compound  symmetry  case  method  remark  result  expt.
Rb4HCl2Br  P2/m  -  WC  -  calculated widest gap in the density of states around E$_{F}$ 3.591 eV; calculated HOMO-LUMO gap 3.591 eV  -
As1 Ga7 P6  No. 146  neutral Ga vacancy (V$_{\mathrm{Ga}}$) (site 2 of 3), periodic cell with 28 atoms  OFR2  -  calculated widest gap in the density of states around E$_{F}$ 1.463 eV  -
C2 O6 Rb1 Tl1  No. 148  neutral Tl vacancy (V$_{\mathrm{Tl}}$), periodic cell with 40 atoms  HSE12  -  calculated widest gap in the density of states around E$_{F}$ 2.730 eV; calculated HOMO-LUMO gap 0.000 eV; net spin magnetization integrated over the cell 3 Bohr magnetons; maximum local spin moment 0.204 Bohr magnetons  -
I1 La1 Na2 O6  No. 148  F replacing O (F$_{\mathrm{O}}$), on 1 of 18 sublattice sites  hybrid DFT (HSE06)  -  calculated widest gap in the density of states around E$_{F}$ 1.757 eV; calculated HOMO-LUMO gap 1.757 eV; net spin magnetization integrated over the cell 1 Bohr magnetons; maximum local spin moment 0.166 Bohr magnetons  -
As1 O6 Sb1 Sr1  No. 149  neutral O self-interstitial (O$_{\mathrm{i}}$), periodic cell with 27 atoms  DD-r²SCANH  -  calculated widest gap in the density of states around E$_{F}$ 6.016 eV; calculated HOMO-LUMO gap 6.016 eV  -
Al2 Fe3 Si3  No. 2  Au replacing Al (Au$_{\mathrm{Al}}$) (15-fold site), on 1 of 8 sublattice sites  B3PW91  doubtful: the step to a band edge, which was taken from another method's bands, may not hold here  calculated widest gap in the density of states around E$_{F}$ 0.234 eV; calculated HOMO-LUMO gap 0.000 eV  undoped Al2 Fe3 Si3 (P-1): band gap = 0.18 eV (polycrystal, Arrhenius plot of resistivity)
wurtzite BeO  No. 186  -  rSCAN  -  calculated widest gap in the density of states around E$_{F}$ 8.406 eV; calculated HOMO-LUMO gap 8.406 eV  band gap = 10.6 eV (wurtzite)
rutile GeO2  P42/mnm  Sn substituting for Ge, 1 in 16  DFT-PBEsol  -  calculated widest gap in the density of states around E$_{F}$ 1.460 eV; calculated HOMO-LUMO gap 1.460 eV  undoped GeO2 (rutile, P42/mnm): band gap = 4.68 eV (10 K, optical absorption)
delafossite AgInO2  R-3m  Ti substituting for In, 1 in 7  DFT (LDA)  -  calculated widest gap in the density of states around E$_{F}$ 0.549 eV; calculated HOMO-LUMO gap 0.000 eV  undoped AgInO2 (α, delafossite, R-3m): band gap = 1.9 eV
Ag1 C2 N2 Na1  No. 166  -  DFT (LDA)  -  calculated widest gap in the density of states around E$_{F}$ 2.369 eV; calculated HOMO-LUMO gap 2.369 eV  -
Pb3CdSnS5  Cm  neutral Pb vacancy (site 2 of 3), 30-atom cell  hybrid DFT (HSE06)  -  calculated widest gap in the density of states around E$_{F}$ 1.160 eV; calculated HOMO-LUMO gap 1.160 eV  -
Al2 Ge1 O9 Ti2  No. 12  -  r²SCAN50  -  calculated widest gap in the density of states around E$_{F}$ 7.599 eV; calculated HOMO-LUMO gap 7.599 eV  -
Hg3 S4 Te4 Zn5  No. 6  -  hybrid DFT (HSE06)  -  calculated widest gap in the density of states around E$_{F}$ 0.417 eV; calculated HOMO-LUMO gap 0.417 eV  -
Ga1 N5 Sc2 Y2  No. 160  -  hybrid DFT (HSE06)  -  calculated widest gap in the density of states around E$_{F}$ 1.350 eV; calculated HOMO-LUMO gap 1.350 eV  -
beta-ZnMoO$_{4}$  -  Zr replacing Mo (Zr$_{\mathrm{Mo}}$), on 1 of 4 sublattice sites  hybrid DFT (HSE06)  -  calculated widest gap in the density of states around E$_{F}$ 3.447 eV; calculated HOMO-LUMO gap 0.000 eV  ZnMoO4 (P2/c): optical gap = 3.17 eV (at an unstated temperature, by optical absorption, on a powder of microcrystals)
K1 La1 O6 Ti2  No. 12  N replacing O (N$_{\mathrm{O}}$) (4-fold site), on 1 of 18 sublattice sites  DD-r²SCANH  doubtful  calculated widest gap in the density of states around E$_{F}$ 4.123 eV  -
Na2 O6 Te1 Ti1  No. 148  -  hybrid DFT (HSE06)  -  calculated widest gap in the density of states around E$_{F}$ 3.599 eV; calculated HOMO-LUMO gap 3.599 eV  -
AgGaBr2I2  P1  -  DFT (LDA)  -  calculated widest gap in the density of states around E$_{F}$ 2.052 eV; calculated HOMO-LUMO gap 2.052 eV  -
MgSnSi2O7  C2  Al substituting for Si, 1 in 6  hybrid DFT (HSE06)  -  calculated widest gap in the density of states around E$_{F}$ 3.218 eV; calculated HOMO-LUMO gap 2.109 eV; net spin magnetization integrated over the cell 1 Bohr magnetons; maximum local spin moment 0.403 Bohr magnetons  -
ordered Sc$_{0.875}$Ga$_{0.125}$N  No. 12  neutral Sc vacancy (V$_{\mathrm{Sc}}$) (site 2 of 4), periodic cell with 32 atoms  hybrid DFT (HSE06)  doubtful: the moment doesn't fit the electron count, so bands are partly filled on this k-mesh  calculated widest gap in the density of states around E$_{F}$ 1.212 eV; calculated HOMO-LUMO gap 0.000 eV; net spin magnetization integrated over the cell 2 Bohr magnetons; maximum local spin moment 0.456 Bohr magnetons  -
Bi2 O1 S2  No. 36  neutral S vacancy (V$_{\mathrm{S}}$) (3-fold site), periodic cell with 30 atoms  PBE0+SOC  -  calculated widest gap in the density of states around E$_{F}$ 1.506 eV; calculated HOMO-LUMO gap 1.506 eV  Bi2 O1 S2 (P4/nmm): optical gap = 0.99 eV (from a Tauc plot that assumes a direct transition, at an unstated temperature, by diffuse reflectance, on a powder)
Mg2 O4 Si1  No. 164  Pt replacing Mg (Pt$_{\mathrm{Mg}}$) (site 2 of 2), on 1 of 12 sublattice sites  r²SCAN-L  -  calculated widest gap in the density of states around E$_{F}$ 1.458 eV; calculated HOMO-LUMO gap 1.458 eV  undoped Mg2 O4 Si1 (forsterite, Pnma): band gap = 8.7 eV (300 K, normal-incidence specular reflectance)
Ca2 O4 Pt1  No. 55  neutral O vacancy (V$_{\mathrm{O}}$) (next to 4 Ca and 1 Pt), periodic cell with 28 atoms  AK13  -  calculated widest gap in the density of states around E$_{F}$ 1.532 eV; calculated HOMO-LUMO gap 1.532 eV  -
ordered In$_{0.125}$Ga$_{0.875}$P  No. 38  N replacing P (N$_{\mathrm{P}}$) (site 3 of 4), on 1 of 16 sublattice sites  CAM-B3LYP  -  calculated widest gap in the density of states around E$_{F}$ 3.851 eV; calculated HOMO-LUMO gap 3.851 eV  -